Task: estimate the PBE+U result for Ba4Co6MoO16 (Fmm2).
Answer: cell parameter a 14.11 Å, unit-cell parameter b 14.12 Å and c-axis length 9.997 Å

Task: estimate the DFT (PBEsol) result for CsCl-type LiAu (Pm-3m) (remark: doubtful).
Answer: average electron speed at the Fermi level 8.709 10⁵ m/s

Q: What does PBE0 give for rock-salt CaS (Fm-3m) (+0.75% biaxial strain in the (001) plane)?
A: The calculated Eg is 4.2 eV.
When unstrained CaS (NaCl type, Fm-3m) is measured, the band gap is 4.43 eV (single crystal, 2 K, indirect, X conduction band to Γ valence band).

Q: What does r2SCAN meta-GGA give for WC (P63mc) (-1% biaxial strain in the (0001) plane)?
A: The strain perpendicular to the (0001) plane is 1.029 %.

Q: What does r2SCAN meta-GGA give for Sr2ZrSnO6 (P4/mcc)?
A: The volume per atom is 14 A^3/atom.

Task: estimate the DFT (PBEsol) result for Sr2Fe2O5 (Ima2) (no spin).
Answer: calculated Eg 0.0 eV
When Sr2Fe2O5 (Ima2) is measured, the band gap is 2.0 eV (film, optical transmission edge).

Q: What does DFT (PBE) give for W2S3Te (Pmc21) (-2.4% uniaxial strain along [100])?
A: The direction-averaged hole mass mh (harmonic mean) is 0.890 m_e.

Task: estimate the DFT (PBEsol) result for Hf2TaC3 (C2/m) (C2/m order with 50% unlike pairs).
Answer: E_form -0.9 eV/atom

Q: What does MACE-MPA-0 (machine-learned potential) give for Al2ZnO4 spinel?
A: The volume per atom is 10 A^3/atom.
Experimentally, it has a volume of 9.46 Å³/atom (diffraction).

Q: What does DFT (PBEsol) give for Cs3BrI2 (C2/m) (+3% biaxial strain in the (010) plane)?
A: The distance from Br to its farthest first-shell neighbor is 3.997 Å and the strain perpendicular to the (010) plane is -2.180 %.

Task: estimate the PBE+D3(BJ) result for HfSSe (P3m1) (-1% uniaxial strain along [11-20]).
Answer: cell parameter a 3.656 Å, c-axis length 5.922 Å, theoretical density 7.055 g cm⁻³, nearest-neighbor distance averaged over all atoms 2.578 Å, min. Hf–1NN distance 2.535 Å and distance from Hf to its farthest first-shell neighbor 2.674 Å

Task: estimate the DFT-LDA result for zinc-blende BP (F-43m).
Answer: bulk modulus B 169 GPa
In experiments on it, the bulk modulus is 172 GPa.

Q: What does DFT (PBE) give for MnFe2Ni9 (P4/mmm)?
A: The cell parameter a is 3.556 Å, the c-axis length is 10.65 Å, the theoretical density is 8.569 g cm⁻³ and the nearest-neighbor distance averaged over all atoms is 2.498 Å.

Q: What does PET-OMAD-S+D3(BJ) (machine-learned potential) give for BiSbSe3 (R3m) (+0.5% biaxial strain in the (0001) plane)?
A: The softest optical mode frequency at q = 0 (negative if unstable) is 52.77 cm-1.

Task: estimate the r²SCAN+rVV10 result for MgHg4S5 (I-4) (+3% uniaxial strain along [110], other dimensions held).
Answer: calculated Eg 0.4 eV

Task: estimate the MACE-MPA-0+D3(BJ) (machine-learned potential) result for AlOCl (Pmmn) (-2% uniaxial strain along [100]).
Answer: volume per atom 15 A^3/atom
Measurements on unstrained AlOCl (Pmmn) find a volume of 16.71 Å³/atom (diffraction).

Task: estimate the PBE+D3(BJ) result for WMoS2Se2 (Pm) (-0.5% biaxial strain in the (001) plane) (remark: doubtful).
Answer: CBM effective mass 0.55 m_e

Q: What does DFT (PBEsol) give for Mg2Cd3O5 (Imm2) (on the lattice of Mg2Zn3O5)?
A: The calculated Eg is 0.6 eV.

Task: estimate the r2SCAN meta-GGA result for rocksalt SiC (Fm-3m) (remark: doubtful: it includes the strain energy of another functional's geometry).
Answer: relative energy E_rel (reference: P3m1 structure) 834.1 meV per atom

Task: estimate the DFT-LDA result for B3 AlAs (-3% biaxial strain in the (110) plane).
Answer: volume per atom 21 A^3/atom
Experimentally, unstrained AlAs (F-43m) has a volume of 22.67 Å³/atom (diffraction).

Task: estimate the DFT (PBE) result for Cs2AgCrCl6 (P-3m1) (-1% uniaxial strain along [11-20]).
Answer: mean transverse normal strain 0.193 %

Q: What does Stillinger-Weber (force field) give for ZnCdHg2S2Te2 (P3m1) (+2% biaxial strain in the (0001) plane, other dimensions held)?
A: The elastic strain energy is 8.398 meV per atom and the average in-plane normal stress (+ tensile, − compressive) is 2.360 GPa.

Q: What does DFT-LDA give for PdPt5 (P-6m2)?
A: The mean density of states in a window of roughly ±0.2 eV centred on EF is 1.827 states/eV per atom.

Q: What does GW (G₀W₀@PBE) give for BaSrF4 (P4/mmm)?
A: The calculated lowest direct band-gap energy E_dir is 9.668 eV.

Task: estimate the MACE-MPA-0 (machine-learned potential) result for YGaO3 (C2/m).
Answer: volume per atom 13 A^3/atom

Task: estimate the DFT (PBEsol) result for Fe2RuPd (Pmmm) (on the lattice of Fe2CoPd).
Answer: mean density of states in a window of roughly ±0.2 eV centred on EF 1.122 states/eV per atom, average electron speed at the Fermi level 2.681 10⁵ m/s, degree of spin polarisation around EF -4.20 % and maximum atom-resolved spin moment 2.093 Bohr magnetons

Q: What does PET-OMAD-S (machine-learned potential) give for MoTiS4 (Cmmm) (remark: without LO-TO splitting)?
A: The highest phonon wavenumber at q = 0 (without LO–TO splitting) is 434 cm-1.

Task: estimate the r2SCAN meta-GGA result for RbCdBr3 (Pm-3m).
Answer: bulk modulus B 29 GPa

Task: estimate the PBE0 result for cubic AlSb (+1.5% biaxial strain in the (111) plane).
Answer: calculated lowest direct band-gap energy E_dir 2.634 eV
As measured, unstrained AlSb (zincblende, F-43m) has a smallest direct gap of 2.3 eV (295 K, critical point E0, electroreflectance).

Q: What does r2SCAN meta-GGA give for Sb3B5As8 (Pm)?
A: The theoretical density is 5.032 g cm⁻³, the nearest-neighbor distance averaged over all atoms is 2.105 Å, the cell parameter a is 9.911 Å, the unit-cell parameter b is 3.387 Å, the c-axis length is 10.17 Å and the interaxial angle β in the conventional cell is 100.0 deg.

Task: estimate the PBEsol+SOC result for a sheet of HfTaS2Te2 (-0.5% biaxial strain in its plane).
Answer: mean density of states in a window of roughly ±0.2 eV centred on EF 0.518 states/eV per atom

Q: What does DFT (PBEsol) give for GeSb2Se4 (I-4m2)?
A: The volume per atom is 25 A^3/atom.